At the r²SCAN level, AlBaPd2 in Pmmn, #59 shows a volume per atom of 23.9 Å³/atom.
At the GGA-PBEsol level, Mn2FeSn in Cmcm shows a volume per atom of 13.1 Å³/atom.
According to EAM (force field), Co4Ni4Pt in I4/mmm, #139 has a volume per atom of 11.3 Å³/atom.
At the MEAM (force field) level, MnFe2Co3Ni4 in Pmm2 shows a volume per atom of 11.3 Å³/atom.
According to HSE, Sr2Bi2O2S3 in C2/m has a volume per atom of 22.9 Å³/atom.
According to WC, MgSc2Si2 in P4/mbm has a volume per atom of 18.3 Å³/atom.
At the r²SCAN+D3(BJ) level, ordered Hg0.6Zn0.4Te in C2, #5 shows a volume per atom of 31.9 Å³/atom.
At the GGA-PBEsol level, PtScTi in P-62m, #189 shows a volume per atom of 18.1 Å³/atom.
At the r²SCAN level, Ga2MgZn6 in Immm, #71 shows a volume per atom of 16.2 Å³/atom.
According to GGA-PBEsol, As2LaNiRu in P4/nmm, #129 has a volume per atom of 17.1 Å³/atom.
At the GGA-PBEsol level, Cs2MgSn in Cmcm shows a volume per atom of 45.5 Å³/atom.
Experimentally, Ca2CrN3 (P-1) has a volume of 13.78 Å³/atom (173 K, diffraction). According to PET-OMat-S (machine-learned potential), Ca2CrN3 in P-1 has a volume per atom of 13.8 Å³/atom.
According to GGA-PBEsol, AgAsCu2S2Se2 in Fmm2, #42 has a volume per atom of 20.6 Å³/atom.
According to r²SCAN, AlOZr6 in R-3, #148 has a volume per atom of 19.8 Å³/atom.
At the r²SCAN level, Ba2O6SrTa in C2/m, #12 shows a volume per atom of 16.4 Å³/atom.
According to SevenNet-0 (machine-learned potential), H8Mg4PdPt in Cmmm, #65 has a volume per atom of 9.1 Å³/atom.